Relaxed structures from a DFT study of interstitial Pd in InN (P63mc)

They can include metastable forms and reference structures, such as a clean host or a free molecule. Learned potentials proposed many of the starting structures, and made any amorphous part.

A periodic cell (In36N36Pd, charge +3, atomic moments summing to 0.9 μB), relaxed in r2SCAN with forces of up to 0.13 eV/Å left:
73
Lattice="10.6423 0 0 5.3212 9.2165 0 0 0 11.4437" pbc="T T T"
In 7.178 8.207 0.034
N 7.209 2.076 2.073
N 10.543 2.098 2.059
N 8.896 4.939 2.057
N 3.579 2.065 2.169
N 5.376 5.141 2.158
N 12.445 5.112 2.163
N 10.668 8.178 2.201
N 14.258 8.176 2.159
N 7.264 8.251 2.343
In 5.491 1.111 2.64
In 1.635 1.214 2.679
In 8.976 6.875 2.697
In 8.886 0.989 2.84
In 7.1 4.072 2.839
In 10.692 4.083 2.844
In 3.596 4.135 2.86
In 5.385 7.173 2.887
In 12.488 7.153 2.865
Pd 8.851 9.163 3.849
N 5.175 0.899 4.928
N 1.847 0.973 4.959
N 8.873 0.98 5.005
N 3.574 4.101 5.017
N 7.092 4.053 5.004
N 10.67 4.066 5.008
N 5.336 7.139 5.033
N 12.461 7.136 5.02
N 8.895 7.172 4.98
In 7.1 2.01 5.682
In 10.634 2.029 5.713
In 8.882 5.046 5.714
In 5.334 5.11 5.737
In 12.448 5.103 5.722
In 14.219 8.147 5.741
In 3.541 2.134 5.813
In 7.043 8.12 5.814
In 10.74 8.084 5.82
N 7.081 2.003 7.824
N 3.561 2.042 7.943
N 10.673 2.013 7.855
N 5.336 5.124 7.892
N 8.883 5.107 7.857
N 12.447 5.109 7.876
N 14.224 8.149 7.897
N 7.126 8.177 7.936
N 10.668 8.158 7.949
In 8.876 0.986 8.518
In 7.093 4.067 8.52
In 10.679 4.081 8.52
In 1.79 1.004 8.617
In 5.33 0.997 8.607
In 3.571 4.109 8.602
In 8.884 7.136 8.615
In 12.46 7.136 8.614
In 5.352 7.155 8.634
N 8.898 0.998 10.675
N 7.114 4.085 10.677
N 10.699 4.096 10.679
N 1.807 1.025 10.796
N 5.356 1.014 10.782
N 3.591 4.114 10.767
N 8.912 7.146 10.793
N 5.404 7.187 10.814
N 12.467 7.163 10.782
In 7.162 2.053 11.343
In 10.634 2.061 11.333
In 8.903 5.056 11.333
In 3.587 2.071 11.401
In 5.375 5.122 11.431
In 12.448 5.111 11.435
In 10.691 8.177 11.42
In 14.243 8.194 11.433

A periodic cell (In36N36Pd, charge +2, atomic moments summing to 1.7 μB), relaxed in r2SCAN with forces of up to 0.19 eV/Å left:
73
Lattice="10.6423 0 0 5.3212 9.2165 0 0 0 11.4437" pbc="T T T"
In 10.615 2.088 0.018
In 7.07 8.224 0.018
In 14.155 8.223 0.02
N 8.883 5.173 2.138
N 12.335 5.172 2.142
N 10.608 8.155 2.137
N 3.502 2.063 2.163
N 7.067 2.068 2.164
N 10.605 2.075 2.183
N 5.285 5.16 2.163
N 7.059 8.215 2.183
N 14.15 8.216 2.185
In 5.283 0.954 2.719
In 3.44 4.162 2.724
In 7.136 4.17 2.715
In 8.837 1.046 2.849
In 1.73 1.045 2.852
In 10.608 4.113 2.854
In 5.283 7.201 2.854
In 8.824 7.198 2.851
In 12.387 7.195 2.859
Pd 5.306 3.09 4.361
N 1.709 1.033 5.02
N 5.288 1.044 5.032
N 8.869 1.034 5.018
N 3.508 4.126 5.023
N 7.075 4.14 5.023
N 10.614 4.115 5.026
N 5.288 7.237 5.022
N 8.83 7.202 5.023
N 12.387 7.201 5.03
In 10.61 2.073 5.736
In 8.88 5.175 5.741
In 12.351 5.174 5.741
In 7.061 8.224 5.735
In 10.61 8.178 5.74
In 14.158 8.224 5.736
In 3.367 2.003 5.874
In 7.21 1.993 5.878
In 5.287 5.315 5.871
N 10.603 2.071 7.894
N 8.827 5.146 7.887
N 12.382 5.147 7.889
N 7.053 8.223 7.893
N 10.604 8.227 7.888
N 14.154 8.225 7.896
N 3.496 2.073 7.978
N 7.071 2.07 7.979
N 5.281 5.163 7.976
In 1.706 1.035 8.634
In 5.281 1.04 8.621
In 8.86 1.035 8.641
In 3.495 4.132 8.631
In 7.067 4.134 8.626
In 10.603 4.115 8.581
In 5.282 7.232 8.634
In 8.821 7.201 8.579
In 12.384 7.201 8.58
N 10.613 4.12 10.738
N 8.832 7.206 10.736
N 12.393 7.205 10.738
N 5.291 1.049 10.779
N 1.734 1.051 10.783
N 8.849 1.052 10.789
N 3.511 4.134 10.788
N 7.073 4.134 10.783
N 5.291 7.216 10.783
In 3.51 2.075 11.426
In 7.071 2.077 11.424
In 5.291 5.167 11.427
In 8.861 5.167 11.413
In 12.365 5.167 11.417
In 10.613 8.201 11.412

A periodic cell (In36N36Pd), relaxed in r2SCAN with forces of up to 0.11 eV/Å left:
73
Lattice="10.6423 0 0 5.3212 9.2165 0 0 0 11.4437" pbc="T T T"
In 3.561 2.018 0.006
In 10.663 2.035 0.001
In 8.883 5.12 0.001
In 7.132 8.197 0.002
In 10.631 8.198 0.007
N 5.331 5.103 2.149
N 12.415 5.104 2.15
N 14.192 8.187 2.142
N 3.553 2.022 2.16
N 7.095 2.033 2.158
N 10.654 2.031 2.162
N 8.874 5.114 2.161
N 7.118 8.19 2.153
N 10.632 8.189 2.159
In 8.873 1.016 2.831
In 3.551 4.079 2.817
In 7.104 4.082 2.835
In 10.643 4.081 2.835
In 5.333 7.163 2.801
In 12.414 7.159 2.81
In 1.78 1.01 2.861
In 5.326 1.013 2.86
In 8.873 7.155 2.862
N 1.786 1.021 5.024
N 5.333 1.021 5.023
N 8.879 1.054 4.994
N 3.558 4.066 4.973
N 7.128 4.08 4.997
N 10.63 4.078 4.998
N 5.361 7.185 4.951
N 8.88 7.162 5.025
N 12.402 7.18 4.963
In 5.37 5.103 5.648
In 14.205 8.242 5.639
In 3.561 2.047 5.701
In 7.103 2.046 5.709
In 10.658 2.044 5.706
In 8.88 5.117 5.707
In 12.387 5.097 5.653
In 7.105 8.188 5.697
In 10.656 8.189 5.697
Pd 14.202 6.175 7.236
N 3.551 2.001 7.868
N 7.097 2.033 7.874
N 10.651 2.031 7.87
N 5.417 5.026 7.925
N 12.321 5.039 7.934
N 8.872 5.112 7.871
N 7.128 8.196 7.865
N 10.613 8.198 7.865
N 14.181 8.302 7.936
In 1.773 1.015 8.564
In 5.331 1.017 8.566
In 8.873 1.077 8.595
In 10.591 4.049 8.597
In 7.152 4.051 8.597
In 8.871 7.149 8.563
In 3.551 3.978 8.655
In 5.426 7.206 8.658
In 12.314 7.205 8.659
N 1.787 1.017 10.731
N 5.334 1.016 10.733
N 8.882 7.157 10.729
N 8.882 1.03 10.758
N 3.56 4.074 10.795
N 7.122 4.081 10.76
N 10.642 4.078 10.76
N 5.349 7.166 10.795
N 12.411 7.166 10.797
In 7.102 2.037 11.442
In 5.346 5.103 11.431
In 12.416 5.104 11.43
In 14.201 8.197 11.423

A periodic cell (In36N36Pd), relaxed in r2SCAN with forces of up to 0.17 eV/Å left:
73
Lattice="10.6423 0 0 5.3212 9.2165 0 0 0 11.4437" pbc="T T T"
In 5.313 5.16 0.009
In 7.074 8.213 0.043
In 14.192 8.217 0.042
In 10.638 2.062 0.051
In 8.872 5.157 0.054
In 12.396 5.157 0.059
In 5.328 1.358 1.856
N 3.387 2.225 1.917
N 7.256 2.221 1.921
N 10.623 8.249 2.022
N 10.645 2.053 2.211
N 5.311 5.149 2.179
N 8.878 5.189 2.213
N 12.383 5.197 2.215
N 7.084 8.218 2.204
N 14.166 8.222 2.202
In 8.82 1.061 2.849
In 1.831 1.058 2.855
In 3.515 4.147 2.856
In 7.104 4.146 2.854
In 10.633 4.112 2.864
In 5.303 7.206 2.868
In 8.879 7.234 2.904
In 12.359 7.253 2.906
Pd 5.202 0.072 3.926
N 1.768 1.002 5.027
N 8.835 1 5.02
N 3.555 4.032 5.026
N 7.066 4.024 5.02
N 10.631 4.056 5.024
N 5.317 7.154 5.026
N 8.866 7.08 5.108
N 12.418 7.085 5.099
In 10.625 2.015 5.678
In 8.846 5.032 5.719
In 12.417 5.037 5.713
In 5.313 5.104 5.687
In 7.104 8.165 5.71
In 14.177 8.164 5.71
N 5.289 0.886 5.798
In 3.51 2.018 5.798
In 7.08 2.001 5.777
In 10.654 7.908 6.067
N 10.625 2.055 7.846
N 5.305 5.138 7.851
N 8.873 5.102 7.883
N 12.377 5.11 7.878
N 7.075 8.174 7.878
N 14.182 8.172 7.878
N 3.477 2.077 8.019
N 7.121 2.069 7.997
N 10.631 8.101 8.201
In 5.301 1.025 8.479
In 8.899 0.997 8.548
In 7.075 4.141 8.544
In 3.53 4.152 8.547
In 1.701 0.993 8.56
In 10.627 4.076 8.602
In 8.779 7.11 8.645
In 5.307 7.168 8.592
In 12.479 7.111 8.653
N 1.7 1.004 10.713
N 8.936 1.003 10.702
N 3.525 4.232 10.699
N 7.098 4.229 10.696
N 5.319 1.123 10.844
N 10.635 4.111 10.781
N 5.311 7.2 10.762
N 8.819 7.18 10.787
N 12.444 7.182 10.796
In 3.402 2.168 11.175
In 7.238 2.168 11.179
In 10.628 8.187 11.276

A periodic cell (In36N36Pd, charge +2, atomic moments summing to 1.7 μB), relaxed in r2SCAN with forces of up to 0.15 eV/Å left:
73
Lattice="10.6423 0 0 5.3212 9.2165 0 0 0 11.4437" pbc="T T T"
Pd 5.317 9.198 1.445
N 10.651 2.044 2.135
N 3.583 2.065 2.135
N 7.066 2.067 2.138
N 5.326 5.08 2.136
N 8.869 5.115 2.146
N 12.424 5.109 2.143
N 7.104 8.195 2.144
N 10.645 8.198 2.143
N 14.177 8.183 2.137
In 5.323 1.028 2.849
In 3.555 4.091 2.85
In 7.097 4.094 2.853
In 10.642 4.129 2.856
In 8.908 7.143 2.855
In 12.377 7.139 2.858
In 1.915 1.103 2.98
In 8.731 1.101 2.981
In 5.326 7.002 2.984
N 5.329 1.034 5.007
N 3.56 4.099 5.009
N 7.099 4.101 5.011
N 10.649 4.098 5.003
N 8.871 7.175 5.002
N 12.424 7.173 5.004
N 1.79 1.036 5.087
N 8.864 1.035 5.086
N 5.326 7.159 5.088
In 3.583 2.07 5.744
In 7.073 2.071 5.745
In 10.649 2.069 5.735
In 5.329 5.092 5.748
In 8.869 5.122 5.697
In 12.433 5.119 5.696
In 7.114 8.191 5.733
In 10.649 8.21 5.696
In 14.183 8.19 5.735
N 3.558 2.052 7.894
N 7.083 2.053 7.895
N 10.641 2.052 7.894
N 5.321 5.108 7.899
N 8.861 5.113 7.854
N 12.423 5.111 7.853
N 7.101 8.186 7.891
N 10.64 8.199 7.852
N 14.183 8.186 7.895
In 1.782 1.026 8.536
In 8.858 1.028 8.539
In 10.641 4.115 8.527
In 5.322 7.158 8.54
In 8.887 7.153 8.526
In 12.393 7.152 8.521
In 5.32 1.018 8.575
In 3.543 4.096 8.575
In 7.099 4.097 8.578
N 1.798 1.031 10.717
N 5.331 1.022 10.742
N 8.863 1.033 10.721
N 3.556 4.1 10.741
N 7.106 4.099 10.743
N 10.651 4.152 10.697
N 8.93 7.136 10.696
N 12.37 7.136 10.691
N 5.331 7.162 10.728
In 10.654 2.135 11.276
In 14.111 8.148 11.266
In 7.19 8.152 11.277
In 3.564 2.055 11.411
In 7.097 2.055 11.414
In 5.331 5.116 11.413
In 8.872 5.115 11.419
In 12.432 5.114 11.415
In 10.651 8.202 11.413

A periodic cell (In36N36Pd), relaxed in r2SCAN:
73
Lattice="10.6423 0 0 5.3212 9.2165 0 0 0 11.4437" pbc="T T T"
Pd 10.656 0.06 1.523
N 3.586 2.067 2.141
N 7.071 2.07 2.142
N 5.333 5.088 2.143
N 8.88 5.119 2.148
N 12.434 5.118 2.146
N 10.653 8.2 2.147
N 10.64 2.175 2.207
N 7.199 8.108 2.199
N 14.103 8.12 2.202
In 5.33 1.02 2.838
In 3.556 4.103 2.84
In 7.113 4.106 2.84
In 1.888 1.074 2.934
In 8.77 1.077 2.937
In 10.656 4.164 2.87
In 5.33 7.067 2.927
In 8.934 7.137 2.873
In 12.372 7.137 2.872
N 5.341 1.03 5.005
N 3.569 4.105 5.008
N 7.117 4.106 5.008
N 10.664 4.117 5.032
N 8.904 7.168 5.036
N 12.423 7.168 5.035
N 1.809 1.036 5.07
N 8.87 1.036 5.073
N 5.341 7.161 5.067
In 3.591 2.069 5.724
In 7.091 2.072 5.725
In 10.661 2.068 5.698
In 5.344 5.107 5.725
In 8.886 5.124 5.719
In 12.445 5.124 5.72
In 7.127 8.189 5.704
In 10.664 8.21 5.721
In 14.199 8.19 5.707
N 3.577 2.064 7.876
N 7.091 2.064 7.877
N 10.653 2.061 7.861
N 5.336 5.113 7.879
N 8.877 5.124 7.878
N 12.436 5.123 7.88
N 7.113 8.193 7.865
N 10.656 8.207 7.881
N 14.197 8.193 7.869
In 1.792 1.033 8.522
In 8.873 1.033 8.524
In 5.334 7.17 8.539
In 5.334 1.031 8.584
In 3.562 4.103 8.58
In 7.109 4.104 8.58
In 10.657 4.107 8.55
In 8.886 7.174 8.554
In 12.425 7.172 8.555
N 5.338 1.035 10.747
N 1.819 1.055 10.672
N 8.859 1.052 10.678
N 3.565 4.11 10.743
N 7.113 4.11 10.742
N 10.659 4.142 10.713
N 5.339 7.155 10.694
N 8.906 7.17 10.716
N 12.41 7.168 10.718
In 3.562 2.061 11.416
In 7.115 2.061 11.418
In 10.661 2.111 11.355
In 5.34 5.135 11.42
In 8.884 5.136 11.427
In 12.437 5.134 11.426
In 7.149 8.192 11.376
In 10.658 8.206 11.426
In 14.169 8.187 11.372

A periodic cell (In36N36Pd, charge +3, atomic moments summing to 0.9 μB), relaxed in r2SCAN with forces of up to 0.17 eV/Å left:
73
Lattice="10.6423 0 0 5.3212 9.2165 0 0 0 11.4437" pbc="T T T"
In 3.519 2.031 0.035
In 7.049 2.056 0.007
In 5.304 5.083 0.008
Pd 5.37 9.214 0.962
N 10.654 2.009 2.109
N 12.454 5.134 2.149
N 7.062 8.217 2.109
N 10.678 8.214 2.15
N 14.368 8.29 2.065
N 3.564 2.054 2.18
N 7.083 2.061 2.164
N 5.329 5.096 2.162
N 8.88 5.124 2.152
In 12.442 7.177 2.831
In 5.326 1.049 2.884
In 3.572 4.084 2.885
In 7.097 4.095 2.867
In 10.665 4.131 2.857
In 8.917 7.162 2.856
In 1.853 1.068 2.953
In 8.808 1.107 2.952
In 5.362 7.062 2.958
N 5.32 1.055 5.039
N 3.572 4.082 5.041
N 7.095 4.098 5.021
N 10.662 4.091 5.001
N 8.872 7.188 5
N 12.464 7.196 4.972
N 1.776 1.024 5.079
N 8.875 1.044 5.083
N 5.34 7.164 5.087
In 8.869 5.118 5.663
In 12.449 5.131 5.662
In 10.668 8.219 5.66
In 3.549 2.051 5.775
In 7.086 2.069 5.752
In 10.656 2.062 5.759
In 5.333 5.103 5.756
In 7.113 8.198 5.762
In 14.214 8.209 5.752
N 8.848 5.101 7.821
N 12.43 5.111 7.819
N 10.647 8.203 7.817
N 7.073 2.045 7.92
N 10.634 2.05 7.937
N 5.309 5.104 7.926
N 7.1 8.174 7.942
N 14.186 8.19 7.929
N 3.501 2.018 7.956
In 10.642 4.14 8.476
In 8.916 7.133 8.475
In 12.381 7.143 8.482
In 1.73 0.994 8.621
In 5.303 1.009 8.574
In 8.848 1.031 8.56
In 3.528 4.083 8.575
In 7.096 4.096 8.576
In 5.315 7.149 8.56
N 10.649 4.243 10.643
N 9.012 7.085 10.643
N 5.285 1.02 10.746
N 3.531 4.063 10.746
N 7.092 4.096 10.748
N 12.324 7.11 10.655
N 8.868 1.026 10.784
N 5.321 7.18 10.793
N 1.647 0.939 10.92
In 14.016 8.104 11.23
In 10.572 2.311 11.295
In 7.301 7.992 11.274
In 8.857 5.103 11.432
In 12.439 5.117 11.428
In 10.656 8.21 11.428

A periodic cell (In70N70Pd, charge +2, atomic moments summing to 1.8 μB), relaxed in r2SCAN:
141
Lattice="10.6423 6.1444 -5.7219 3.5474 12.2887 5.7219 12.4161 -3.0722 5.7219" pbc="T T T"
Pd 10.638 6.131 -4.639
N 8.885 5.129 -3.592
N 12.402 5.14 -3.591
N 10.652 8.163 -3.596
In 7.071 4.082 -2.877
In 10.647 3.995 -2.797
In 8.784 7.22 -2.799
In 12.513 7.223 -2.793
N 1.781 1.024 -0.689
N 7.108 4.102 -0.722
N 10.651 4.097 -0.67
N 14.189 4.112 -0.725
N 17.74 4.096 -0.705
N 8.876 7.172 -0.672
N 12.437 7.178 -0.663
N 15.971 7.175 -0.704
N 10.659 10.229 -0.725
N 14.201 10.24 -0.703
N 12.422 13.314 -0.705
In 10.634 2.037 -0.002
In 3.572 2.061 -0.004
In 7.104 2.054 -0.016
In 14.182 2.062 -0.029
In 5.331 5.124 -0.015
In 8.87 5.12 0.002
In 12.428 5.126 0.007
In 15.965 5.134 -0.016
In 19.5 5.129 0.001
In 7.083 8.188 -0.003
In 10.655 8.199 0.007
In 14.218 8.208 0.022
In 17.739 8.197 -0.004
In 8.88 11.249 -0.031
In 12.431 11.259 -0.016
In 15.969 11.264 -0.004
In 14.193 14.326 0.002
N 5.323 -1.013 2.149
N 14.214 2.072 2.137
N 17.745 2.054 2.146
N 1.785 5.113 2.149
N 8.905 11.272 2.136
N 12.43 11.255 2.15
N 10.654 14.34 2.145
N 17.725 14.343 2.15
N 3.586 2.069 2.157
N 7.109 2.054 2.15
N 10.631 2.058 2.156
N 5.334 5.128 2.151
N 8.867 5.118 2.157
N 12.417 5.125 2.168
N 15.961 5.135 2.15
N 19.479 5.137 2.164
N 7.1 8.175 2.155
N 10.649 8.189 2.167
N 14.198 8.196 2.182
N 17.735 8.197 2.164
N 21.285 8.175 2.15
N 15.969 11.259 2.164
N 19.507 11.26 2.158
N 14.191 14.3 2.164
In 15.965 1.027 2.842
In 12.427 1.075 2.788
In 10.64 4.104 2.846
In 14.197 4.113 2.848
In 8.877 7.16 2.845
In 23.067 7.191 2.84
In 7.148 10.222 2.786
In 10.663 10.236 2.846
In 21.279 10.233 2.838
In 8.875 13.311 2.841
In 19.504 13.307 2.838
In 17.765 16.376 2.84
In 5.35 1.032 2.854
In 8.871 1.027 2.854
In 3.57 4.115 2.855
In 7.098 4.097 2.854
In 17.71 4.1 2.852
In 5.326 7.169 2.854
In 12.425 7.172 2.861
In 15.969 7.174 2.866
In 19.498 7.185 2.86
In 14.199 10.241 2.867
In 17.737 10.239 2.859
In 12.408 13.288 2.851
In 15.973 13.292 2.859
N 22.928 13.236 4.95
N 8.873 1.02 5.022
N 15.973 1.024 5.011
N 12.429 1.165 4.961
N 7.095 4.094 5.02
N 10.639 4.113 5.01
N 14.211 4.125 5.014
N 17.735 4.094 5.017
N 5.322 7.173 5.023
N 8.886 7.151 5.01
N 12.428 7.171 5.033
N 15.976 7.179 5.038
N 19.514 7.159 5.029
N 7.231 10.174 4.959
N 10.683 10.239 5.013
N 14.208 10.242 5.039
N 17.74 10.238 5.033
N 21.268 10.216 5.004
N 8.876 13.316 5.011
N 12.415 13.309 5.017
N 15.959 13.315 5.029
N 19.482 13.306 5.005
N 10.66 -2.054 5.051
N 3.554 10.266 5.06
In 12.433 -0.822 5.554
In 5.516 11.176 5.554
In 24.643 14.233 5.551
In 10.617 2.087 5.705
In 14.234 2.098 5.705
In 8.866 5.116 5.71
In 12.419 5.117 5.691
In 15.976 5.137 5.721
In 7.119 8.145 5.704
In 10.644 8.193 5.691
In 14.198 8.195 5.721
In 17.747 8.196 5.722
In 23.036 11.209 5.701
In 8.939 11.275 5.704
In 12.439 11.266 5.719
In 15.975 11.269 5.721
In 19.513 11.263 5.701
In 21.225 14.342 5.701
N 12.414 5.092 7.86
N 15.967 5.126 7.897
N 10.618 8.202 7.86
N 14.18 8.186 7.911
N 17.757 8.186 7.91
N 12.421 11.264 7.895
N 15.97 11.281 7.909
N 19.52 11.268 7.878
In 12.372 7.141 8.496
In 17.75 10.246 8.549
In 14.19 4.097 8.57
In 15.969 7.171 8.565
In 10.645 10.238 8.569
In 14.194 10.243 8.561

A periodic cell (In70N70Pd), relaxed in r2SCAN with forces of up to 0.10 eV/Å left:
141
Lattice="10.6423 6.1444 -5.7219 3.5474 12.2887 5.7219 12.4161 -3.0722 5.7219" pbc="T T T"
N 12.337 4.964 -3.574
N 8.832 5.083 -3.568
N 10.545 8.118 -3.57
In 10.569 4.017 -2.861
In 7.06 4.083 -2.871
In 8.79 7.124 -2.875
In 12.287 6.96 -2.809
N 1.728 0.99 -0.795
N 7.088 4.097 -0.699
N 10.627 4.084 -0.692
N 14.185 4.1 -0.717
N 17.731 4.101 -0.711
N 12.398 7.14 -0.665
N 8.855 7.157 -0.704
N 15.952 7.185 -0.719
N 10.634 10.231 -0.683
N 12.415 13.316 -0.707
N 14.24 10.326 -0.527
In 3.558 1.979 -0.173
In 10.631 2.041 0.005
In 7.089 2.05 -0.012
In 14.19 2.055 -0.023
In 5.307 5.119 -0.023
In 8.86 5.116 -0.004
In 12.408 5.088 0.011
In 15.956 5.129 -0.033
In 19.505 5.117 -0.02
In 7.092 8.197 -0.025
In 10.624 8.18 -0.006
In 14.175 8.204 -0.048
In 17.728 8.194 -0.018
In 8.853 11.264 -0.024
In 12.375 11.286 0.027
In 14.187 14.34 -0.004
In 16.055 11.323 0.107
N 3.468 1.461 1.93
Pd 2.299 3.16 1.887
N 14.174 2.051 2.143
N 17.733 2.055 2.13
N 15.947 5.126 2.137
N 19.467 5.114 2.148
N 5.481 5.277 2.143
N 14.18 8.196 2.129
N 7.158 8.26 2.141
N 8.879 11.267 2.135
N 10.647 14.338 2.137
N 5.346 -1.068 2.161
N 10.627 2.045 2.169
N 7.078 2.059 2.162
N 8.897 5.127 2.163
N 12.415 5.113 2.171
N 10.644 8.188 2.159
N 17.721 8.193 2.151
N 21.262 8.183 2.152
N 12.393 11.252 2.182
N 15.984 11.274 2.241
N 19.513 11.258 2.162
N 14.162 14.274 2.158
N 17.739 14.325 2.162
In 5.306 1.001 2.83
In 8.853 1.017 2.848
In 12.407 1.017 2.834
In 15.96 1.026 2.791
In 14.191 4.095 2.839
In 17.704 4.093 2.841
In 12.419 7.168 2.836
In 15.945 7.17 2.83
In 19.488 7.157 2.83
In 14.182 10.237 2.833
In 21.289 10.232 2.836
In 8.882 13.309 2.801
In 19.511 13.307 2.846
In 17.735 16.385 2.83
In 7.144 4.1 2.863
In 10.651 4.088 2.86
In 22.995 7.138 2.884
In 8.878 7.171 2.854
In 5.394 7.316 2.855
In 10.625 10.227 2.858
In 17.756 10.226 2.873
In 7.107 10.29 2.853
In 12.389 13.291 2.866
In 15.962 13.333 2.875
In 3.777 4.589 3.137
N 15.992 1.021 4.941
N 10.63 -2.053 5.006
N 8.858 1.024 5.018
N 12.411 1.017 5.001
N 7.103 4.104 5.031
N 10.647 4.087 5.026
N 14.196 4.099 5.005
N 17.733 4.099 5.013
N 5.332 7.186 5.024
N 8.864 7.166 5.022
N 12.415 7.164 5.007
N 15.953 7.165 5.001
N 19.507 7.166 4.996
N 3.537 10.232 5.012
N 10.635 10.231 5.022
N 14.18 10.236 5.003
N 17.739 10.233 5.033
N 21.291 10.237 5.005
N 7.093 10.257 5.019
N 8.919 13.287 4.953
N 12.41 13.309 5.032
N 15.958 13.324 5.034
N 19.51 13.312 5.015
N 23.056 13.316 5.002
In 12.416 -1.038 5.698
In 10.644 2.035 5.703
In 14.203 2.043 5.66
In 8.887 5.121 5.717
In 12.421 5.117 5.695
In 15.962 5.123 5.702
In 7.109 8.219 5.721
In 10.644 8.187 5.704
In 14.184 8.193 5.696
In 17.73 8.177 5.69
In 5.309 11.273 5.713
In 8.87 11.272 5.723
In 12.408 11.256 5.704
In 15.951 11.265 5.681
In 19.515 11.262 5.694
In 23.055 11.277 5.697
In 21.286 14.344 5.69
In 24.827 14.337 5.706
N 15.942 11.271 7.844
N 14.114 2.154 7.872
N 12.396 5.143 7.863
N 15.971 5.138 7.877
N 10.638 8.181 7.871
N 14.184 8.199 7.865
N 17.733 8.177 7.851
N 12.412 11.264 7.873
N 19.507 11.254 7.86
In 17.709 10.233 8.504
In 14.166 4.176 8.575
In 12.411 7.183 8.559
In 15.955 7.192 8.569
In 10.652 10.223 8.566
In 14.185 10.245 8.562

A periodic cell (In70N70Pd, charge +1, atomic moments summing to 0.9 μB), relaxed in r2SCAN:
141
Lattice="10.6423 6.1444 -5.7219 3.5474 12.2887 5.7219 12.4161 -3.0722 5.7219" pbc="T T T"
Pd 10.646 6.176 -4.195
N 12.487 5.053 -3.56
N 10.627 8.288 -3.56
N 8.838 5.09 -3.549
In 7.047 4.071 -2.864
In 10.648 3.945 -2.771
In 8.726 7.246 -2.764
In 12.541 7.232 -2.767
N 1.783 1.03 -0.722
N 7.095 4.096 -0.707
N 14.199 4.092 -0.705
N 17.731 4.096 -0.71
N 15.965 7.169 -0.705
N 10.644 10.247 -0.705
N 14.192 10.24 -0.705
N 12.414 13.307 -0.71
N 10.646 4.081 -0.649
N 8.856 7.177 -0.647
N 12.433 7.175 -0.647
In 3.55 2.05 -0.021
In 7.097 2.046 -0.014
In 10.64 2.018 0.011
In 14.196 2.044 -0.019
In 5.32 5.123 -0.013
In 8.862 5.114 0
In 12.432 5.111 -0.001
In 15.965 5.125 -0.013
In 19.5 5.125 -0.029
In 7.066 8.207 0.015
In 10.645 8.208 -0.003
In 14.219 8.209 0.022
In 17.737 8.196 -0.013
In 8.868 11.271 -0.018
In 12.421 11.264 -0.013
In 15.966 11.263 -0.013
In 14.19 14.326 -0.027
N 3.594 2.074 2.149
N 14.198 2.056 2.146
N 17.731 2.053 2.148
N 19.454 5.152 2.143
N 21.264 8.213 2.147
N 8.879 11.269 2.147
N 19.507 11.262 2.15
N 10.644 14.333 2.148
N 14.192 14.275 2.144
N 17.747 14.307 2.147
N 5.333 -1.022 2.152
N 10.637 2.049 2.165
N 7.106 2.053 2.152
N 1.78 5.129 2.153
N 5.329 5.128 2.153
N 8.864 5.119 2.159
N 12.411 5.12 2.16
N 15.948 5.129 2.154
N 7.092 8.189 2.168
N 10.639 8.189 2.158
N 14.19 8.194 2.179
N 17.724 8.199 2.154
N 15.962 11.25 2.154
N 12.415 11.25 2.154
In 5.351 1.022 2.849
In 8.87 1.022 2.85
In 12.422 1.043 2.818
In 15.956 1.023 2.844
In 3.559 4.121 2.85
In 7.094 4.096 2.85
In 10.638 4.099 2.846
In 14.183 4.099 2.845
In 17.702 4.097 2.846
In 8.868 7.165 2.846
In 12.413 7.167 2.847
In 19.494 7.198 2.847
In 7.112 10.238 2.823
In 10.641 10.234 2.844
In 17.738 10.241 2.845
In 21.28 10.256 2.84
In 8.865 13.309 2.844
In 12.402 13.287 2.845
In 15.982 13.284 2.847
In 19.522 13.301 2.84
In 5.319 7.17 2.851
In 15.963 7.17 2.856
In 23.043 7.244 2.856
In 14.19 10.241 2.856
In 17.796 16.334 2.855
N 10.615 -2.031 4.966
N 8.865 1.028 5.017
N 15.966 1.025 5.015
N 12.417 1.084 4.986
N 7.094 4.095 5.016
N 10.639 4.105 5.011
N 14.191 4.102 5.01
N 17.738 4.094 5.011
N 5.324 7.162 5.018
N 8.874 7.161 5.01
N 12.415 7.167 5.014
N 15.969 7.169 5.023
N 19.514 7.168 5.016
N 3.549 10.21 4.973
N 7.144 10.214 4.99
N 10.647 10.237 5.009
N 14.193 10.244 5.023
N 17.743 10.243 5.016
N 21.285 10.24 5.009
N 8.872 13.314 5.014
N 12.415 13.314 5.01
N 15.966 13.313 5.016
N 19.512 13.311 5.009
N 23.028 13.294 4.988
In 12.399 -0.943 5.597
In 5.379 11.215 5.61
In 24.79 14.313 5.603
In 10.629 2.066 5.7
In 14.202 2.064 5.705
In 8.866 5.12 5.703
In 12.414 5.12 5.698
In 15.961 5.119 5.698
In 7.103 8.173 5.701
In 10.64 8.191 5.698
In 14.187 8.191 5.695
In 17.74 8.198 5.703
In 8.887 11.267 5.705
In 12.412 11.264 5.695
In 15.97 11.264 5.702
In 19.516 11.267 5.7
In 23.057 11.255 5.698
In 21.275 14.341 5.698
N 12.416 5.115 7.867
N 15.966 5.11 7.863
N 10.639 8.195 7.867
N 14.187 8.19 7.867
N 17.747 8.191 7.875
N 12.407 11.274 7.859
N 15.967 11.274 7.875
N 19.518 11.269 7.87
In 12.407 7.163 8.535
In 15.965 7.16 8.527
In 14.181 10.247 8.522
In 17.743 10.244 8.543
In 14.192 4.108 8.565
In 10.653 10.237 8.564
